Simulation summary

According to hybrid DFT (HSE06), hexagonal Hf3N in #182 has an average volume per atom of 17 Å³ per atom.
At the GFN1-xTB (tight binding) level, In4AlN5 in Imm2 (+2.4% uniaxial strain along [010]) shows an average volume per atom of 16 Å³ per atom.
At the HSEsol level, Ca5Mg in P4/mmm shows an average volume per atom of 39 Å³ per atom.
According to r2SCAN+rVV10, hexagonal Ba2NiAgAs2 in #187 has an average volume per atom of 26 Å³ per atom.
According to r2SCAN+rVV10, tetragonal Zr4NiCo in #97 has an average volume per atom of 18 Å³ per atom.
At the hybrid DFT (HSE06) level, rhombohedral InPbSb2 in #166 shows an average volume per atom of 30 Å³ per atom.
At the PET-OMAD-S (machine-learned potential) level, perovskite KZnF3 (-1.5% isotropic strain within the (001) plane) shows an average volume per atom of 13 Å³ per atom. Measurements on unstrained KZnF3 (Pm-3m) find a volume of 13.29 Å³/atom (diffraction).
At the OFR2 level, Sc2PBi in P63/mmc shows an average volume per atom of 22 Å³ per atom.
According to BEEF-vdW, tetragonal BeZnGe2N4 in #82 has an average volume per atom of 11 Å³ per atom.
According to MACE-MPA-0 (machine-learned potential), rhombohedral Ti2TaVC4 in #166 has an average volume per atom of 10 Å³ per atom.
According to DFT (r2SCAN), trigonal TlGa3Al2P6 in #156 has an average volume per atom of 21 Å³ per atom.
According to DFT (r2SCAN), YZr2N3 in I4/mmm (-1% biaxial strain in the (001) plane) has an average volume per atom of 13 Å³ per atom.
At the revTPSS level, SrNiSeO6 in P312 shows an average volume per atom of 13 Å³ per atom.
At the rev-vdW-DF2 level, HfSnS4 in P-3m1 shows an average volume per atom of 23 Å³ per atom.
According to PET-OMat-S (machine-learned potential), YInSc2Ga2N6 in Cm has an average volume per atom of 13 Å³ per atom.
At the PET-OMat-S (machine-learned potential) level, rhombohedral ZnGePAs in #160 (under an applied pressure of 4 GPa) shows an average volume per atom of 21 Å³ per atom.
According to MACE-MPA-0 (machine-learned potential), tetragonal YV2Al4 in #139 has an average volume per atom of 17 Å³ per atom.
At the PET-OMAD-S+D3(BJ) (machine-learned potential) level, orthorhombic AgI in #67 (remark: doubtful: it relaxed to a cell whose proportions differ from the given one's by over 8%) shows an average volume per atom of 29 Å³ per atom. As measured, AgI (P6mm) has a volume of 34.45 Å³/atom (diffraction).
At the DFT-PBEsol level, KHSe in Ama2 shows an average volume per atom of 34 Å³ per atom.
At the DFT (r2SCAN) level, monoclinic Al5NAsP2Sb in #8 shows an average volume per atom of 20 Å³ per atom.
According to PET-MAD-S 1.6 (machine-learned potential), rhombohedral NaAlS2 in #166 has an average volume per atom of 21 Å³ per atom.
At the hybrid DFT (HSE06) level, monoclinic MnZnCl2 in #12 (remark: doubtful: it relaxed to a cell whose proportions differ from the given one's by over 8%) shows an average volume per atom of 30 Å³ per atom.
At the vdW-DF3-opt1 level, rhombohedral As4Se3 in #166 (under an applied pressure of 6 GPa) shows an average volume per atom of 20 Å³ per atom.
According to DFT (r2SCAN), stannite Cu2ZnGeSe4 has an average volume per atom of 22 Å³ per atom. When it is measured, the volume is 21.73 Å³/atom (diffraction).